Calculated properties

LDA gives Zn3S2Se (P31m) (remark: doubtful: it includes the strain energy of another functional's geometry) a heat of formation of -0.84 eV/atom.
PBEsol predicts that K2Li2TiSe4 (C222) (strained +2.25% in shear between [100] and [001]) (remark: without LO-TO splitting) has a highest optical phonon frequency at Γ of 448 1/cm.
r2SCAN predicts that SnGeO4 (P-42_1m) has a heat of formation of -1.80 eV/atom.
HSE06 gives Cs2ZnF5 (P4/mmm) (+2% biaxial strain in the (001) plane) (remark: doubtful: the average over energy may be far from the value at the Fermi level itself, and can even change the other way) a density of states within about 0.2 eV of the Fermi energy of 0.727 states/eV per atom.
PBEsol predicts that half-Heusler TiIrAs (F-43m) (at 2 GPa) has a mean atomic volume of 16.7 A^3/atom.
AM05 gives BaRuIn3 (Pm-3m) a mean atomic volume of 27.2 A^3/atom.
PBEsol predicts that MgIn2Se4 (P-42m) has a mean atomic volume of 27.8 A^3/atom.
PBEsol predicts that MgZn4O5 (I-4) has a lowest zone-center optical phonon frequency (negative if imaginary) of 130.4 1/cm.
HSE06 gives thortveitite-type In2Ge2O7 an a-axis length of 6.678 Å, a b of 8.843 Å, a c of 4.951 Å, a volumetric mass density of 5.668 g/cc, a mean nearest-neighbour distance of 1.812 Å and a lattice angle β of the conventional cell of 102.6 degrees. When it is measured, a = 6.647, b = 8.773, c = 4.918 Å (300 K, X-ray diffraction, on the paper's own axes).
TM gives ZrHf3CN3 (Amm2) a computed VBM–CBM gap of 0.00 eV.
PBEsol predicts that GeS2 (I-42d) (+2.4% uniaxial strain parallel to [110]) (remark: without LO-TO splitting) has a highest optical phonon frequency at Γ of 397 1/cm.
optB88-vdW predicts that Sr2SeI2 (P-3m1) has a direction-averaged hole mass m_h (harmonic mean) of 0.662 m_0, a G_VRH of 10.52 GPa, a Young's modulus (Voigt–Reuss–Hill average) of 26.69 GPa, a second-order elastic constant C11 of 42.51 GPa and a second-order elastic constant C12 of 12.53 GPa.